Computed values

Calculations on PdNiSi$_{2}$ [Pmn2$_{1}$] (+1.2% uniaxial deformation along [010]) with GGA-PBE yield a density of states within about 0.2 eV of the Fermi energy of 0.258 states/eV per atom.

Calculations on LiRhSc$_{2}$ [Fm$\bar{3}$m] with GGA-PBEsol yield a bulk modulus of 93 GPa.

With optB86b-vdW, we obtain for HfSiO4 [Pmc21] an electron effective mass of 0.58 m0.

Calculations on Ta$_{6}$V$_{3}$Ni$_{3}$C$_{2}$ [Imm2] with GGA-PBE yield a volume of 13.7 Å³ per atom.

Calculations on TaNb$_{2}$VO$_{10}$ [Pm] with PBE+D3(BJ) yield a calculated E$_{g}$ of 1.68 eV.

Calculations on Sr2BN2I [R-3m] with GGA-PBE yield an enthalpy of formation of -1.51 eV/atom.

With GGA-PBEsol, we obtain for Cu$_{2}$Ti$_{3}$TeP$_{6}$O$_{24}$ [R3] (biaxial ε$_{∥}$ = +1.5%, (0001) plane) a strain-induced change in total energy of 3.466 meV per atom and a mean biaxial stress (tension positive) of 2.929 GPa.

Calculations on Mo$_{6}$CoCu [Pm$\bar{3}$] with EAM (force field) yield a longitudinal sound velocity v$_{l}$ (polycrystalline) of 5.899 km s⁻¹, a transverse acoustic velocity v$_{T}$ in polycrystalline form of 3.189 km s⁻¹ and a Debye temperature from elastic constants of 425.8 K.

Calculations on aluminium nitride [F$\bar{4}$3m] (biaxial ε$_{∥}$ = -2%, (111) plane) with GGA-PBE yield a calculated direct gap E$_{g}$,dir of 4.123 eV. As measured, AlN (F-43m) has a smallest direct gap of 5.93 eV (film, spectroscopic ellipsometry).

Calculations on VFeN2 [P-4m2] with MACE-MPA-0 (machine-learned potential) yield a volume of 9.8 Å³ per atom.

Calculations on cubic KSF [Fm$\bar{3}$m] (+1.6% uniaxial deformation along [001], cell otherwise fixed) with BLYP yield a strain-induced change in total energy of 0.558 meV per atom and a σ$_{uniaxial}$ (tensile > 0) of 0.758 GPa.

Calculations on Nb2CN [R-3m] (-0.8% uniaxial strain along [0001]) with GGA-PBEsol yield a density of states within about 0.2 eV of the Fermi energy of 0.314 states/eV per atom, an average band velocity magnitude at E$_{F}$ of 7.194 10⁵ m/s, a strain-induced change in total energy of 0.913 meV per atom and a σ$_{uniaxial}$ (tensile > 0) of -3.242 GPa.

Calculations on Mg$_{3}$SeTe$_{2}$ [P$\bar{6}$m2] with GGA-PBEsol yield a density of 4.635 g/cm^3, an average nearest-neighbor distance ⟨d$_{NN}$⟩ of 2.871 Å, a cell length a of 4.030 Å, a lattice constant c of 10.37 Å and an avg. 1NN shell distance (Mg site) of 2.924 Å.

With PBE+D3(BJ), we obtain for AuSbPCl [P3m1] a cell length a of 3.580 Å, a lattice constant c of 17.25 Å, a density of 6.682 g/cm^3 and an average nearest-neighbor distance ⟨d$_{NN}$⟩ of 2.461 Å.

Calculations on Hf$_{2}$NbCN$_{2}$ [Imm2] with PET-OMat-S (machine-learned potential) yield a Voigt–Reuss–Hill shear modulus of 146.0 GPa, a Hill Young's modulus E$_{H}$ of 367.5 GPa, a Voigt-Reuss-Hill Poisson ratio ν$_{VRH}$ of 0.258, a longitudinal sound velocity v$_{l}$ (polycrystalline) of 6.220 km s⁻¹, a transverse acoustic velocity v$_{T}$ in polycrystalline form of 3.552 km s⁻¹ and a Debye temperature from elastic constants of 517.4 K.

Calculations on ZrVSi$_{2}$ [Pmmm] (same cell size and shape as ZrHfSi$_{2}$) with vdW-DF-cx yield a calculated E$_{g}$ of 0.00 eV.

With GGA-PBE, we obtain for NaTl-type LiCd [Fd-3m] a density of 5.230 g/cm^3, an average nearest-neighbor distance ⟨d$_{NN}$⟩ of 2.909 Å, a cell length a of 6.718 Å and an average Cd-site bond length (8 nearest neighbors) of 2.909 Å. In the lab, LiCd (Fd-3m) shows a = 6.701 Å (NaTl type (B32)).

Calculations on MgCd$_{3}$Zn$_{3}$Se$_{7}$ [R3m] (biaxial ε$_{∥}$ = +3%, (0001) plane) with GGA-PBEsol yield a volume of 26.3 Å³ per atom.

With LAK, we obtain for NbTaC$_{2}$ [P4/mmm] a volume of 11.5 Å³ per atom.

With HSE06@PBE, we obtain for WMoO6 [P21] a calculated E$_{g}$ of 3.05 eV.

Calculations on Ta$_{2}$NbAl$_{9}$ [Fmmm] (-0.8% uniaxial deformation along [001]) with GGA-PBE yield a cell length a of 5.461 Å, a cell parameter along the b axis of 8.605 Å, a lattice constant c of 16.24 Å, a density of 6.074 g/cm^3, an average nearest-neighbor distance ⟨d$_{NN}$⟩ of 2.704 Å and a shortest bond length from Ta to its first coordination sphere of 2.704 Å.

Calculations on Mn$_{2}$PI [R$\bar{3}$m] with GGA-PBEsol (remark: not the ground state) yield a volume of 17.3 Å³ per atom.

Calculations on Hf$_{4}$NbC$_{5}$ [I4/mmm] with GGA-PBEsol yield a density of states within about 0.2 eV of the Fermi energy of 0.210 states/eV per atom.

With LDA, we obtain for GeSi$_{3}$ [R3m] (biaxial ε$_{∥}$ = -1.5%, (0001) plane) a calculated E$_{g}$ of 0.33 eV.

Calculations on Sn$_{3}$Si$_{5}$ [Pm] with SevenNet-l3i5 (machine-learned potential) yield a lowest Γ-point phonon frequency excluding acoustic modes (imaginary reported as negative) of 62.16 cm⁻¹.

With GGA-PBEsol, we obtain for MoGeSi [I4mm] (+0.75% uniaxial strain along [001]) a mean transverse strain ε$_{trans}$ of -0.142 %.

Calculations on BiSbTe3 [R3m] with PET-MAD-S 1.6+D3(BJ) (machine-learned potential) yield a bulk modulus of 28 GPa.

With PBE0, we obtain for Pb$_{3}$Sn$_{3}$S$_{5}$Se [Cm] (biaxial ε$_{∥}$ = -1.5%, (001) plane) a calculated E$_{g}$ of 0.35 eV.

With r²SCAN, we obtain for NiCu [P4/nmm] a density of states within about 0.2 eV of the Fermi energy of 0.802 states/eV per atom, an average band velocity magnitude at E$_{F}$ of 3.356 10⁵ m/s, a degree of spin polarisation around E$_{F}$ of -63.01 % and a maximum local spin moment of 0.641 μB.

Calculations on GST-124 [R3m] with rev-vdW-DF2 yield an energy per atom referenced to the I$\bar{4}$m2 structure of -135.2 meV per atom.

With PBE0@PBE, we obtain for WMoO$_{4}$ [Cm] (under 4.5 GPa) a calculated E$_{g}$ of 2.23 eV.

Calculations on Pt$_{2}$Te$_{3}$ [R$\bar{3}$m] (+3.6% uniaxial deformation along [0001]) with PBE+D3(BJ) yield a cell length a of 3.990 Å, a lattice constant c of 51.76 Å, a density of 10.79 g/cm^3, an average nearest-neighbor distance ⟨d$_{NN}$⟩ of 2.662 Å, a shortest bond length from Pt to its first coordination sphere of 2.617 Å and a maximum first-shell bond length around platinum of 2.736 Å. In experiments on unstrained Pt2Te3 (R-3m), a = 4.003, c = 50.89 Å (diffraction).